Computed values

Calculations on KLiS (space group P-6m2) with WC (remark: without LO-TO splitting) yield an ω_max(Γ) of 422 cm-1.
Calculations on LiRhS2 (space group P-3m1) with r2SCAN yield an E_form of -0.99 eV/atom.
Calculations on HfZr2Cu (space group P4/mmm) with optB88-vdW (remark: without LO-TO splitting) yield an ω_max(Γ) of 177 cm-1.
Calculations on Rb2SBr6 (space group Fm-3m) with PBEsol yield a bulk modulus K of 14 GPa.
With DD-r²SCANH, we obtain for ordered LuTa0.5Nb0.5O4 (space group I-4) a calculated electronic band gap of 6.29 eV.
With HSE06, we obtain for ordered In0.5Ga0.5As0.25Sb0.75 (space group P-4m2) (in the unit cell of In2Al2AsSb3) a calculated electronic band gap of 0.23 eV.
With PBEsol, we obtain for SrCa4CdSe6 (space group C2/m) (biaxially strained by -2.4% in the (010) plane) an E_strained − E_unstrained of 9.685 meV per atom and an average in-plane stress (tensile positive) of -2.607 GPa.
With PBEsol, we obtain for Ga2AlNP2 (space group Imm2) an E_form of -0.45 eV/atom.
With PBEsol, we obtain for MgSc2CAs (space group P4/mmm) (on the lattice of MgSc2CSb) a calculated electronic band gap of 0.00 eV.
With MACE-MPA-0 (machine-learned potential), we obtain for VTiSiC3 (space group P3m1) a mean atomic volume of 11.6 A^3/atom.
Calculations on LiGaS2 (lithium gallium sulfide) (space group I-42d) with HSEsol yield a calculated minimum direct band gap of 4.262 eV and a directionally averaged hole effective mass (harmonic mean) of 0.574 mₑ. As measured, LiGaS2 (Pna21) has an optical gap of 4.02 eV (at 80 K, from a Tauc plot of absorption, on a single crystal).
With PBEsol, we obtain for CaAu3B (space group P-6m2) an electronic density of states near the Fermi level (within about 0.2 eV) of 0.379 states/eV per atom, a free-carrier plasma energy averaged over all directions of 6.240 eV, an ω_p (basal plane) of 5.162 eV, an unscreened plasma frequency along c of 7.969 eV, a direction-averaged ρλ of 11.18 10⁻¹⁶ Ω m² and a product of resistivity and electron mean free path in the ab plane of 14.87 10⁻¹⁶ Ω m².